1T-stannic sulfide, +0.8% uniaxial strain along [11-20]
functional: HSE06+BSE
binding energy of the lowest Q = 0 exciton: 0.316 eV

BiLi$_{2}$Rb$_{4}$Sb in Amm2, -3% uniaxial strain along [001]
functional: DFT-PBEsol
elastic strain energy: 1.874 meV atom⁻¹
uniaxial tensile stress (negative in compression): -0.505 GPa

SnHf$_{3}$ in Pm$\bar{3}$m
functional: DFT-PBEsol
remark: without LO-TO splitting
ω$_{max}$(Γ): 159 cm^-1

InAg$_{5}$ in P4/mmm
functional: OFR2
D(E) averaged from about 0.2 eV below to about 0.2 eV above E$_{F}$: 0.286 states/eV per atom

Hf$_{2}$NbSiC$_{4}$ in P3m1
functional: MACE-MPA-0 (machine-learned potential)
Hill shear modulus: 38.68 GPa
E$_{VRH}$: 106.2 GPa
C11: 187.0 GPa
C12: 113.7 GPa
C13: 109.8 GPa
C33: 220.9 GPa

PbGe$_{3}$Si in Imm2, -3% uniaxial strain along [010]
functional: PET-MAD-S 1.6 (machine-learned potential)
lowest Γ-point phonon frequency excluding acoustic modes (imaginary reported as negative): 31.65 cm^-1

ordered In$_{0.25}$Ga$_{0.25}$Al$_{0.5}$N in P$\bar{4}$2m, +2.4% biaxial strain in the (110) plane
functional: GLLB-SC
calculated energy gap: 2.8 eV

cubic trivanadium silicide, -3% uniaxial strain along [110]
functional: DFT-r2SCAN
remark: without LO-TO splitting
ω$_{max}$(Γ): 375 cm^-1

zinc blende indium monophosphide in F$\bar{4}$3m, +1% biaxial strain in the (110) plane
functional: r2SCAN0
calculated energy gap: 2.3 eV
observed: unstrained InP (cubic (-43m), F-43m): band gap = 1.35 eV

Sc3InGaN5 in R3m
functional: DFT-PBEsol
formation energy: -1.2 eV atom⁻¹

Cu$_{2}$EuSrAs$_{2}$ in P$\bar{3}$m1
functional: PET-OMat-S (machine-learned potential)
C44: 37.00 GPa
Poisson's ratio (Voigt–Reuss–Hill average): 0.210
longitudinal acoustic velocity (polycrystalline average): 4.210 km/s
polycrystalline shear wave velocity: 2.549 km/s
elastic Debye temperature θ$_{D}$: 299.4 K

BaAs2B2O7 in R32
functional: DFT-r2SCAN
calculated energy gap: 4.3 eV

Ta3Ru in Immm
functional: SCAN+rVV10
D(E) averaged from about 0.2 eV below to about 0.2 eV above E$_{F}$: 0.505 states/eV per atom
avg. Fermi velocity v$_{F}$: 5.508 10⁵ m/s

theta-aluminum(III) oxide in C2/m, +2% biaxial strain in the (001) plane
functional: DFT (LDA)
volume: 9 Å^3/atom
observed: unstrained Al2O3 (C2/m): volume = 9.37 Å³/atom (diffraction)

AlRhWNb in P4mm
functional: HISS+SOC
D(E) averaged from about 0.2 eV below to about 0.2 eV above E$_{F}$: 0.535 states/eV per atom
avg. Fermi velocity v$_{F}$: 3.721 10⁵ m/s

LaInF6 in R-3
functional: DFT-PBEsol
Hill shear modulus: 19.78 GPa
E$_{VRH}$: 45.44 GPa
C11: 47.09 GPa
C12: -5.25 GPa
C13: 19.09 GPa

TaZrN2 in P-62m, on the lattice of TaNbN2
functional: MS2
D(E) averaged from about 0.4 eV below to about 0.4 eV above E$_{F}$: 0.465 states/eV per atom

AlGa$_{2}$In$_{3}$P$_{6}$ in P3m1
functional: PET-MAD-S 1.6 (machine-learned potential)
compression modulus: 72 GPa

copper trifluoride (CuF$_{3}$) in C2/m, -1.6% biaxial strain in the (001) plane
functional: PBEsol+D3(BJ)
largest local magnetic moment (spin contribution): 1.009 μ_B

SbInSe2 in Cm
functional: DFT-PBEsol
remark: doubtful: it relaxed to a cell whose proportions differ from the given one's by over 8%; without LO-TO splitting
ω$_{max}$(Γ): 166 cm^-1

La$_{2}$O in P6$_{3}$mc
functional: MACE-MPA-0 (machine-learned potential)
formation energy: -1.8 eV atom⁻¹

hexagonal cadmium monosulfide, -2% uniaxial strain along [11-20]
functional: Stillinger-Weber (force field)
volume: 25 Å^3/atom
observed: unstrained CdS (P63mc): volume = 25.12 Å³/atom (diffraction)

Cu2GaGe3 in P-4m2
functional: MACE-MPA-0 (machine-learned potential)
formation energy: 0.1 eV atom⁻¹

ordered Cd$_{0.25}$Hg$_{0.75}$Te in I$\bar{4}$2m, at 2 GPa
functional: DFT (LDA)
lowest Γ-point phonon frequency excluding acoustic modes (imaginary reported as negative): 13.88 cm^-1